Simulation summary

Q: What does DFT (r2SCAN) give for hexagonal K2SiF6?
A: The energy of formation is -3.42 eV per atom.
Experiment gives K2SiF6 (Fm-3m) a formation enthalpy of -2956 kJ/mol (298 K).

Task: estimate the DFT (r2SCAN) result for Lu2O2Te in P-3m1, #164.
Answer: energy of formation -3.08 eV per atom

Q: What does r2SCAN+rVV10 give for Sr2TaCu3P4 in P-3m1?
A: The energy of formation is -0.77 eV per atom.

Q: What does DFT (r2SCAN) give for LaThB2N2 in Amm2, #38?
A: The energy of formation is -1.29 eV per atom.

Task: estimate the DFT (r2SCAN) result for Lu2RuZn in P4/mmm, #123.
Answer: energy of formation -0.43 eV per atom

Q: What does DFT (r2SCAN) give for RbBF4 in Imm2, #44?
A: The energy of formation is -3.20 eV per atom.
When RbBF4 (Pnma) is measured, the formation enthalpy is -1880 kJ/mol (298.15 K, National Bureau of Standards critical evaluation of thermochemical measurements).

Q: What does DFT (r2SCAN) give for PbBi12O20 in I23?
A: The energy of formation is -1.25 eV per atom.

Q: What does DFT (r2SCAN) give for BeP2O6 in P43212?
A: The energy of formation is -2.48 eV per atom.

Q: What does DFT (r2SCAN) give for FeCoP in Pnma?
A: The energy of formation is -0.43 eV per atom.

Task: estimate the DFT (r2SCAN) result for InPaO4 in R-3m.
Answer: energy of formation -2.95 eV per atom

Q: What does r2SCAN+rVV10 give for MoTeO5 in Ima2, #46?
A: The energy of formation is -1.62 eV per atom.

Task: estimate the DFT (r2SCAN) result for TlInBi in Imm2, #44.
Answer: energy of formation 0.03 eV per atom

Task: estimate the DFT (r2SCAN) result for ordered K0.75Na0.25Cl in P4/mbm, #127.
Answer: energy of formation -2.17 eV per atom

Q: What does DFT (r2SCAN) give for CuInZrO4 in R3m, #160?
A: The energy of formation is -2.05 eV per atom.

Q: What does DFT (r2SCAN) give for melilite-type Sr2MgSi2O7?
A: The energy of formation is -3.25 eV per atom.
Measurements on Sr2MgSi2O7 (P-421m) find a formation enthalpy of -921.74 kcal/mol (298 K).

Task: estimate the DFT (PBEsol) result for CaMgPd2H6 in Fm-3m, #225.
Answer: energy of formation -0.41 eV per atom